a fit to the RPA's screening (on r²SCAN's bands) predicts that TiS3 (titanium trisulfide) [No. 11] has an inverse screening length of 1.34 Å⁻¹. r²SCAN+rVV10 gives NaBiS2 (sodium bismuth sulfide) [No. 166] a calculated Eg (direct) of 1.89 eV. Measurements on NaBiS2 (alloy, Fm-3m) find a band gap of 1.4 eV (nanostructure, optical absorption). r2SCAN gives AlCr4B5 [No. 63] a modulus of rigidity of 197 GPa and an E of 454 GPa. r²SCAN+rVV10 gives C31P2S15F96 [No. 1] a magnetization M of 0.00 Bohr magnetons per atom. r2SCAN gives CuLi3Cl4 [No. 31] a volume per atom of 20.1 Å³/atom. r²SCAN+rVV10 gives Au18Ba3Cs2 [No. 166] a weighted surface energy γ̄ (Wulff shape) of 0.36 J/m2, a largest {hkl} Wulff area fraction of 67 %, a flatness of the Wulff construction of 4.32, a crystal elongation from the Wulff construction of 1, a particle sphericity from the Wulff construction of 0.66 and an E_f of a 5 nm nanoparticle of -0.290 eV/atom. r2SCAN predicts that YLi2Ge2 [No. 139] has a volume per atom of 18.6 Å³/atom. r²SCAN+rVV10 predicts that Y2LaS4 [No. 166] has a mass per unit volume of 4.18 g/cm3, an energy above the convex hull of competing phases of 166 meV/atom, a crystal binding energy relative to isolated atoms of 5.92 eV/atom and a total DOS at the Fermi energy of 0.25 per eV per atom. r2SCAN gives HfZr3Mn4Si4 [Pm] a max. atomic moment of 3.21 μB, a magnetic polarization J of 0.00 T, an abs((N_↑ − N_↓)/(N_↑ + N_↓)) at EF of 3 % and an energy by which FM order is favored over the best competing order of -69 meV per magnetic atom. HSE06 gives Sn4AlCu3Ir2Hf5 [No. 1] a calculated E_gap of 0.41 eV. r²SCAN+U predicts that Lu6V5SiO24 [I-4m2] has a volume per atom of 12.6 Å³/atom. the study of doping limits (r²SCAN, against HSE06's band edges) predicts that Li2AuSc2O4Cl [R-3m] has an n-type dopability limit below the conduction-band minimum (CBM) of 2.70 eV. r2SCAN gives NaZnIn2P3O12 [No. 15] a modulus of rigidity of 44 GPa and an E of 113 GPa. HSE06 gives In2V2O7 [Fd-3m] a magnetization M of 0.18 Bohr magnetons per atom. r²SCAN+rVV10 predicts that AgS2 [No. 2] has a volume per atom of 20.6 Å³/atom. r2SCAN predicts that monoclinic fergusonite-type holmium niobate has a mass per unit volume of 7.35 g/cm3 and an energy above the convex hull of competing phases of -117 meV/atom. r²SCAN+rVV10 gives B4AsP3 [No. 215] a calculated Eg (direct) of 1.37 eV. r2SCAN predicts that ZrSc2N3 [No. 194] has a heat of formation of -2.09 eV/atom. r2SCAN predicts that GaPdRhMn (12-2) [No. 11] has a surface energy γ of 1.58 J/m2. r2SCAN gives the (20-1) surface of NaLi6Pb8Cl24 [C2] (remark: may be polar) a surface energy γ of 0.14 J/m2. the study of doping limits (r²SCAN, against HSE06's band edges) predicts that CdLi2SiTe4 [No. 82] has a p-type pinning level E_pin − E_VBM of 0.67 eV, an n-type dopability limit below the conduction-band minimum (CBM) of 1.11 eV and a lower of the n-type and p-type doping limits of 0.67 eV. r2SCAN predicts that a V_{O}[0] center in MoSr3O6 [No. 148] has a change in net magnetic moment per vacancy of 1.99 μB. r2SCAN gives Cd5Au3 [No. 140] a modulus of rigidity of 25 GPa and an E of 69 GPa. r2SCAN predicts that Hf2BO [R-3m] has a weighted surface energy γ̄ (Wulff shape) of 1.62 J/m2, a largest {hkl} Wulff area fraction of 51 %, a flatness of the Wulff construction of 1.46, a crystal elongation from the Wulff construction of 1, a particle sphericity from the Wulff construction of 0.87 and an E_f of a 5 nm nanoparticle of -1.537 eV/atom. HSE06 predicts that Sn3LiNaO7 [No. 2] has a calculated E_gap of 4.00 eV. r2SCAN predicts that W5Nb3 [No. 229] has a modulus of rigidity of 103 GPa and an E of 273 GPa. r2SCAN gives Ti2MnO4 [No. 227] a mass per unit volume of 4.56 g/cm3, an energy above the convex hull of competing phases of 39 meV/atom, a crystal binding energy relative to isolated atoms of 6.24 eV/atom and a total DOS at the Fermi energy of 0.44 per eV per atom. Experiment gives Ti2MnO4 (Fd-3m) a density of 4.37 g/cm³ (spinel, pycnometry). LDA predicts that Mn3AlC [Pm-3m] (compare: mixture) has a band gap calculated within the local density approximation of 0.00 eV. r2SCAN predicts that Zr25Te48 [No. 162] has a mass per unit volume of 5.99 g/cm3, an energy above the convex hull of competing phases of -3 meV/atom, a crystal binding energy relative to isolated atoms of 4.51 eV/atom and a total DOS at the Fermi energy of 0.27 per eV per atom. r²SCAN+rVV10 gives BeCdSe2 [No. 9] a compression modulus of 66 GPa. r2SCAN predicts that SnS [P213] has a mass per unit volume of 4.54 g/cm3, an energy above the convex hull of competing phases of 38 meV/atom and a crystal binding energy relative to isolated atoms of 3.56 eV/atom. As measured, SnS (Pnma) has a cohesive energy of 682 kJ/mol (heats of formation). As measured, SnS (herzenbergite, GeS type, Pnma) has a density of 5.197 g/cm³ (298 K, X-ray diffraction). r2SCAN predicts that Pm4O5Se [No. 164] (remark: 4f levels left out) has a calculated E_gap of 2.61 eV.